tetragonal BeCP$_2$ in I$\bar{4}$2d, No. 122 by r²SCAN -> calculated E$_g$ 1.45 eV
rhombohedral ScY$_3$O$_6$ in R$\bar{3}$, No. 148 by r2SCAN0 -> calculated E$_g$ 7.32 eV
rhombohedral As$_2$S$_3$ in R3c, No. 161 by r2SCAN+rVV10 -> calculated E$_g$ 1.70 eV; vs experiment: As2S3 (amorphous): optical gap 2.32 eV (Tauc plot)
rhombohedral Al$_2$SrGeO$_6$ in R$\bar{3}$, No. 148 by r²SCAN -> calculated E$_g$ 5.05 eV
Cd2AsBr in I-42d, no. 122 by HSE06+D3 -> calculated E$_g$ 1.40 eV
ZnGaAsS in R3m by r2SCAN+rVV10 -> calculated E$_g$ 1.24 eV
triclinic Ag$_5$Li$_3$Si$_4$P$_8$ in P1, No. 1 by r²SCAN -> calculated E$_g$ 0.73 eV
CsZrTiNbO7 in P-1 by r2SCANh -> calculated E$_g$ 4.71 eV
orthorhombic Al$_2$Ge$_2$S$_7$ in Pmn2$_1$, No. 31 by HSE -> calculated E$_g$ 3.45 eV
tetragonal InTe in I4/mcm by r2SCAN+rVV10 -> calculated E$_g$ 0.00 eV; vs experiment: band gap 0.22 eV (polycrystal, optical absorption)
rhombohedral Sc$_2$CuAsS$_2$ in R3m, No. 160 by HSE -> calculated E$_g$ 0.65 eV
LiPt2Be2 in I4/mmm by r²SCAN -> calculated E$_g$ 0.00 eV